Formula  Symmetry  System  Theory  Remark  Result  measured
yttrium gallium nitride YGaN₂  Pmc2₁  -  HSE06@PBE  -  computed direct band gap 2.341 eV  -
Sn2Si4C5Ge  P3m1  +3.6% biaxial strain in the (10-10) plane  r2SCAN meta-GGA  -  volume per atom 14.5 Å³ per atom  -
PtPdNi₂ intermetallic  Cm  spins alternating (100) planes  DFT-LDA  doubtful: it includes the strain energy of another functional's geometry  ΔE relative to the ferromagnetic (FM) start 23.20 meV per Ni atom  -
EuGa₃Al intermetallic  I4mm  -  SevenNet-0 (machine-learned potential)  -  single-crystal elastic constant C44 9.22 GPa  -
lanthanum iron aluminum oxide La₃FeAl₂O₉  Cmmm  -  MACE-MPA-0 (machine-learned potential)  -  volume per atom 11.5 Å³ per atom  -
hafnium zirconium niobium oxide HfZr₂NbO₈  P-4m2  +1.5% biaxial strain in the (110) plane  PET-OMat-S (machine-learned potential)  -  volume per atom 11.6 Å³ per atom  -
Hf1 O2 S3 Se1 Zr1  -  2D sheet, -2% biaxial strain in its plane  DFT-LDA  doubtful  CBM depth below vacuum 4.48 eV  -
CaHfAs2  R-3m  +1% biaxial strain in the (0001) plane  DFT (PBEsol)  -  DOS within ~0.2 eV of E_F 0.158 states/eV per atom; average band velocity magnitude at E_F 6.197 10⁵ m/s; E_strain 1.790 meV/atom; avg. in-plane stress (+ = tension) 1.343 GPa  -
Ge1 O7 Sc2 Zr1  Cmc2₁  -  TPSS  doubtful: it includes the strain energy of another functional's geometry  heat of formation -2.87 eV/atom  -
CdAl intermetallic  R-3m  -  PET-OMat-S (machine-learned potential)  -  volume per atom 20.0 Å³ per atom  -
Nb1 S2 Se2 W1  P3m1  +1% biaxial strain in the (0001) plane  DFT-LDA  -  DOS within ~0.2 eV of E_F 0.477 states/eV per atom  -
simple cubic Bi  -  -  rSCAN  -  volume per atom 34.8 Å³ per atom  Bi (R-3m): volume 35.39 Å³/atom (diffraction)
Ru₂IrCo intermetallic  P3m1  +1% biaxial strain in the (0001) plane  DFT (PBE)  -  DOS within ~0.4 eV of E_F 1.047 states/eV per atom; spin polarization P close to the Fermi level -7.99 %; largest atomic spin magnetic moment 1.795 Bohr magnetons; E_strain 4.887 meV/atom; avg. in-plane stress (+ = tension) 5.728 GPa  -
barium calcium fluoride BaCa₂F₆  P-3m1  -  PET-MAD-S 1.6+D3(BJ) (machine-learned potential)  -  volume per atom 15.4 Å³ per atom  -
strontium nickel oxide Sr₂Ni₃O₅  Immm  -  PBE+U  -  heat of formation -1.84 eV/atom  -
ordered Ga₀.₅Al₀.₅N  P3m1  -1% uniaxial strain along [1-100]  AM05  -  computed direct band gap 2.635 eV  -